Task: estimate the r²SCAN result for Li₆O₂(O₂) in C2/m, monoclinic.
Answer: volume 8.8 Å³ per atom

Task: estimate the r2SCAN+U+rVV10 result for W₂MoO₇ in P1, triclinic.
Answer: volume 11.8 Å³ per atom

Task: estimate the r²SCAN result for FeCoAu₂ in P4/mmm, tetragonal.
Answer: volume 14.8 Å³ per atom

Task: estimate the r2SCAN+rVV10 result for NiCo₃S₄ in I4̄2m, tetragonal.
Answer: volume 16.8 Å³ per atom

Task: estimate the r2SCAN+rVV10 result for Cs₅InTe₄ in P4̄2m, tetragonal.
Answer: volume 67.6 Å³ per atom

Q: What does r²SCAN give for Sr₂YSnN₃ in P6₃mc, hexagonal?
A: The volume is 18.4 Å³ per atom.

Q: What does r²SCAN give for Zr2Ge3 in I-4m2?
A: The volume is 18.5 Å³ per atom.

Q: What does r2SCAN+U+rVV10 give for Bi2FeO5 in Pnnm?
A: The volume is 13.7 Å³ per atom.

Task: estimate the r2SCAN+rVV10 result for Cd₂BeTe₃ in Pna2₁, orthorhombic.
Answer: volume 29.9 Å³ per atom

Q: What does r²SCAN give for K2Te in Fddd?
A: The volume is 37.7 Å³ per atom.
Experimentally, K2Te (Fm-3m) has a volume of 45.15 Å³/atom (diffraction).

Q: What does r²SCAN give for Tc₃Mn₂C in P4₁32, cubic?
A: The volume is 12.5 Å³ per atom.

Q: What does r²SCAN give for Be₂B₂O₅ in P2₁, monoclinic?
A: The volume is 7.1 Å³ per atom.

Q: What does r2SCAN+rVV10 give for Cs2TlIn2 in I4/mmm?
A: The volume is 39.2 Å³ per atom.

Q: What does r2SCAN+rVV10 give for Co₃TiS₅ in P2₁/c, monoclinic (no spin)?
A: The volume is 14.3 Å³ per atom.

Task: estimate the r2SCAN+U result for InVO₃ in Pbcm, orthorhombic.
Answer: volume 17.6 Å³ per atom

Q: What does r2SCAN+rVV10 give for BeZnSb₂ in P4₂/mmc, tetragonal?
A: The volume is 26.8 Å³ per atom.

Q: What does r²SCAN give for Co₂Ni₄Si₃ in Pnma, orthorhombic?
A: The volume is 10.6 Å³ per atom.

Q: What does r²SCAN give for Cr3Si-type V₃Pt?
A: The volume is 13.8 Å³ per atom.
In experiments on it, the volume is 13.95 Å³/atom (diffraction).

Q: What does r²SCAN give for MgWAg₂ in P4/nmm, tetragonal?
A: The volume is 17.1 Å³ per atom.

Task: estimate the r²SCAN result for SrCr₃Si in P2₁/m, monoclinic.
Answer: volume 19.3 Å³ per atom

Task: estimate the r2SCAN+U+rVV10 result for CoSnWO6 in P-1.
Answer: volume 11.3 Å³ per atom

Task: estimate the r²SCAN result for Ca₃ScAlSb₄ in P2₁, monoclinic.
Answer: volume 30.0 Å³ per atom

Q: What does r2SCAN+rVV10 give for BiAlRuTe5 in Pnma?
A: The volume is 29.3 Å³ per atom.

Q: What does r2SCAN+U give for SrLaFeMoO₆ in P2₁/m, monoclinic?
A: The volume is 12.6 Å³ per atom.